Computed values

CsCuH₂S₂ [No. 14]; r2SCAN+rVV10; calculated band gap Eg: 3.04 eV
IrB2 [C2/m], (11-1) surface; r2SCAN+rVV10; surface energy: 2.07 J m⁻²
BaNiSi [Pnma], (100) surface, no spin; r2SCAN; WF: 2.74 eV
Sr in a 4 nm thick Ga₁₉In₁₇N₃₆ layer; HSE06 configuration-coordinate curves, with band edges from PBE+U shifted to HSE06; classical barrier for electron capture: 0.0780 eV
IOY [No. 166]; rev-vdW-DF2; average volume per atom: 23.4 Å3/atom
sinhalite (AlBMgO₄); r2SCAN; average volume per atom: 8.3 Å3/atom; vs experiment: volume 8.66 Å³/atom (diffraction)
calcite BLuO₃; r2SCAN; average volume per atom: 11.3 Å3/atom; vs experiment: volume 11.31 Å³/atom (diffraction)
As₂RhTa₂Tc [No. 11]; r2SCAN; average volume per atom: 15.4 Å3/atom
+1.5% strained F-Si(O)(O)-S-Si-OH dimer; r2SCAN ΔSCF with a full core hole; Si 2p CLS (right atom): 1.38 eV
ZnTe, doped with 10^17.4 cm⁻³ As, grown at 1000 °C with anion share 0.65; VASP (PBEsol with hybrid band edges); log₁₀ of the valence-band hole concentration in cm⁻³: 17.65; log10 of the compensating charge concentration in cm⁻³: 14.26; thermodynamic supersaturation: -0.692 eV
Ca2InN [Cmcm], (021) surface; r2SCAN+rVV10; surface energy: 0.93 J m⁻²
ZnTe, doped with 10^17.27 cm⁻³ Li, grown at 770 °C with anion share 1; VASP (PBEsol with hybrid band edges); log₁₀ of the valence-band hole concentration in cm⁻³: 17.36; log10 of the compensating charge concentration in cm⁻³: 15.47; log10 of the solubility limit in cm⁻³: 20.61; thermodynamic supersaturation: -0.714 eV
LaReSi [No. 129]; a learned potential, on a structure that the potential relaxed and DFT didn't; MLIP-relaxed volume (no DFT relaxation): 21.16 Å3/atom; MLIP formation energy (MLIP-relaxed structure, no DFT relaxation): -0.390 eV atom⁻¹; ΔE_MLIP vs. competing phases (MLIP-relaxed, not DFT-relaxed): 138 meV per atom
Hf₄NaP₅ [No. 194]; r2SCAN; crystal density: 7.69 g/cc; energy above the convex hull of competing phases: 30 meV per atom; cohesive energy per atom: 5.57 eV atom⁻¹; electronic density of states at the Fermi level N(EF): 0.35 per eV per atom
Cr3Si-type PtTi₃; r2SCAN+rVV10; average volume per atom: 15.8 Å3/atom; vs experiment: volume 15.91 Å³/atom (diffraction)
MgZrIr2Sb2 [P-4m2], (001) surface; RPBE; RPBE-calculated carbon adsorption energy ΔE_C*: 2.71 eV
BrCl₃Pb [No. 160], spin polarisation off; rev-vdW-DF2; formation energy per atom: -0.60 eV atom⁻¹
BaCdPt [No. 62]; r2SCAN; crystal density: 9.28 g/cc; energy above the convex hull of competing phases: -11 meV per atom; cohesive energy per atom: 3.64 eV atom⁻¹; electronic density of states at the Fermi level N(EF): 0.32 per eV per atom
RhTh₂ [No. 140], (211) facet; r2SCAN; surface energy: 1.20 J m⁻²
InLaPd₂ [No. 194], (10-12) facet; r2SCAN; WF: 3.50 eV
beryllium-doped GaAs containing 10 mol% GaP, with a dopant concentration of 10^15.4 cm⁻³, grown at 800 °C and anion share 0.55; HSE (33% exact exchange) defect energies in mass action; log₁₀ of the valence-band hole concentration in cm⁻³: 15.40; thermodynamic supersaturation: -1.64 eV
MgO₃Se [No. 148], (0001) facet; band alignment in G0W0 (on r2SCAN's bands); G0W0 ionization potential: 7.55 eV; EA (G0W0): 0.51 eV
Cs₂I₆Te [No. 225]; r2SCAN+rVV10; average volume per atom: 44.3 Å3/atom
CuSbYb [No. 194]; r2SCAN; average volume per atom: 22.3 Å3/atom